First-principles data

Calculations on NbCo₂Ni (P4/mmm) with r²SCAN+rVV10 yield an atomic volume of 12 Å³ per atom.
Calculations on YAlO3 (Pnma) (+2.4% uniaxial strain along [100]) with r²SCAN yield an atomic volume of 10 Å³ per atom. In experiments on unstrained YAlO3 (P63/mmc), the volume is 12.34 Å³/atom (diffraction).
Calculations on Ga3AsSe3Te3 (R3m) with DFT-LDA yield an atomic volume of 23 Å³ per atom.
With HISS, we obtain for BaScAl (P4/nmm) an atomic volume of 33 Å³ per atom.
With r²SCAN+SOC, we obtain for kesterite-type Cu₂ZnSnS₄ (uniaxial [001] strain of +3%) an atomic volume of 20 Å³ per atom. Experiment gives unstrained Cu2ZnSnS4 (I-4) a volume of 20.02 Å³/atom (293 K, diffraction).
Calculations on LaYCu₂Ga₂ (P3̄m1) with r²SCAN+D3(BJ)+SOC yield an atomic volume of 20 Å³ per atom.
With r²SCAN, we obtain for ordered LaGe₀.₅Si₀.₅ (Amm2) an atomic volume of 27 Å³ per atom.
Calculations on Al₂TeSBr₂ (P1̄) with SCAN+rVV10 yield an atomic volume of 30 Å³ per atom.
With GGA-PBEsol, we obtain for Cu₂HgGeTe₂SSe (Cm) (uniaxial [001] strain of -2.4%) an atomic volume of 24 Å³ per atom.
Calculations on ZnIn₂S₂Se₂ (P1) (under 2 GPa) with GGA-PBEsol yield an atomic volume of 24 Å³ per atom.
With WC, we obtain for YZr₂N₃ (I4/mmm) (+1% (001) biaxial strain) an atomic volume of 13 Å³ per atom.
Calculations on Mg₃Pd₆Ag₂Au (C2/m) (+1.6% (001) biaxial strain) with SevenNet-l3i5 (machine-learned potential) yield an atomic volume of 17 Å³ per atom.
With GGA-PBEsol, we obtain for SrCuAg (P6̄m2) an atomic volume of 23 Å³ per atom.
With HSE, we obtain for Sr₈RuIr₃ (Pm3̄m) (uniaxial [111] strain of -1%) an atomic volume of 32 Å³ per atom.
Calculations on Ba₂SH₂ (I4/mmm) with HSE yield an atomic volume of 23 Å³ per atom.
With SOGGA, we obtain for NbCo₂ (Immm) an atomic volume of 12 Å³ per atom. When NbCo2 (Fd-3m) is measured, the volume is 12.95 Å³/atom (diffraction).
With GGA-PBEsol, we obtain for CsH₂N (Cm) (-1% (100) biaxial strain) an atomic volume of 18 Å³ per atom.
With PET-OMAD-S (machine-learned potential), we obtain for ZrAuAl (P6₃/mmc) (uniaxial [112̄0] strain of +1.5%) an atomic volume of 18 Å³ per atom.
Calculations on Ga₄AlSbAs₄ (R3m) with MACE-MPA-0 (machine-learned potential) yield an atomic volume of 25 Å³ per atom.
With PET-MAD-S 1.6 (machine-learned potential), we obtain for CsMgP (P4/nmm) an atomic volume of 29 Å³ per atom.
With GGA-PBEsol, we obtain for FeB-type HfSi (Pnma) (under 2.5 GPa) an atomic volume of 16 Å³ per atom. Measurements on HfSi (Pnma) at ambient pressure find a volume of 16.97 Å³/atom (diffraction).
Calculations on Sr2PbO4 (Pbam) with MACE-MPA-0 (machine-learned potential) yield an atomic volume of 16 Å³ per atom. When Sr2PbO4 (Pbam) is measured, the volume is 15.47 Å³/atom (diffraction).
With r²SCAN, we obtain for W2IrNi (Pmm2) (+1.5% uniaxial strain along [100]) an atomic volume of 14 Å³ per atom.
Calculations on hexagonal InFeO₃ (P6₃/mmc) (under 6 GPa) with r²SCAN (remark: not the ground state) yield an atomic volume of 12 Å³ per atom. When InFeO3 (P63/mmc) at ambient pressure is measured, the volume is 11.67 Å³/atom (296 K, diffraction).